Simulation summary

At the r2SCAN level, Cr3Al4Ga4 [Cm] shows a calculated band gap E_g of 0.00 eV.

According to HSE06+D3(BJ), MgAl2GeO6 [P-3m1] (same cell size and shape as MgAl2SnO6) has a calculated band gap E_g of 0.50 eV.

According to HSE06, La3CuGeS7 [P63] (same cell size and shape as La3CuPbS7) has a calculated band gap E_g of 2.91 eV. In experiments on unstrained La3CuGeS7 (P63), the band gap is 2.57 eV.

At the PBEsol level, SrMn2Al9 [P6/mmm] shows a calculated band gap E_g of 0.00 eV.

At the PBEsol+DMFT level, Y4FeRuCo2 [Pm] shows a calculated band gap E_g of 0.00 eV.

At the HSE06 level, PbSn2ZnTe4 [Pmm2] shows a calculated band gap E_g of 0.00 eV.

According to LDA, TiMnRhGe [F-43m] (remark: doubtful: the gap is so narrow that the bands may be crossed or inverted) has a calculated band gap E_g of 0.13 eV.

At the HSE06 level, AuBiTe [C2/c] shows a calculated band gap E_g of 0.47 eV.

At the HSE06 level, ordered Sc0.25Al0.75N [Amm2] (C2 site ordering) shows a calculated band gap E_g of 4.16 eV.

According to M06-SX, HfO2 [Pa-3] has a calculated band gap E_g of 6.08 eV. Experiment gives HfO2 (phase not stated) a band gap of 5.5 eV.

According to HSE06, BaAuSn [Pmmm] has a calculated band gap E_g of 0.00 eV.

At the M05-2X level, C6H2Cl4 [P21/c] shows a calculated band gap E_g of 7.12 eV.

According to HSE06, Hf4CrCN4 [I4mm] has a calculated band gap E_g of 0.00 eV.

At the HSE06 level, AgGa2PSe2 [I-4m2] (+1% biaxial strain in the (001) plane) shows a calculated band gap E_g of 1.26 eV.

At the r2SCAN level, Sr2La2CuAgO8 [Amm2] shows a calculated band gap E_g of 0.00 eV.

At the HSE06+D3(BJ) level, NbMo3Se6Te2 [P3m1] shows a calculated band gap E_g of 0.00 eV.

At the r2SCAN+D3(BJ) level, CClF3 [Cmc21] (at 3 GPa) shows a calculated band gap E_g of 7.20 eV.

At the HSE03 level, ordered Si0.5Ge0.5 [P-6m2] shows a calculated band gap E_g of 0.78 eV. As measured, Si0.5Ge0.5 (alloy, amorphous) has an optical gap of 1.45 eV (film, hydrogenated a-Si,Ge:H, about 50 at.% Ge, glow discharge, Tauc plot).

According to WC+SOC, δ-AuSn [P63/mmc] has a calculated band gap E_g of 0.00 eV. When AuSn (P63/mmc) is measured, the band gap is 0 eV (B8_1, a metal, no gap).

According to HSE06, CsHBr2 [I4/mcm] (same cell size and shape as TlHBr2) has a calculated band gap E_g of 6.21 eV.

According to HSE03, Hf2ZrSe4Te2 [P-3m1] (+1.5% biaxial strain in the (0001) plane) (remark: doubtful: the smearing may have much effect on the result) has a calculated band gap E_g of 0.19 eV.

At the HSE06 level, Mn3CoPtNi7 [Pmm2] shows a calculated band gap E_g of 0.00 eV.

At the r2SCAN level, MgCuNiIn [F-43m] shows a calculated band gap E_g of 0.00 eV.

According to r2SCAN+rVV10, Al2Te5 [Cmc21] (same cell size and shape as In2Te5) has a calculated band gap E_g of 1.21 eV.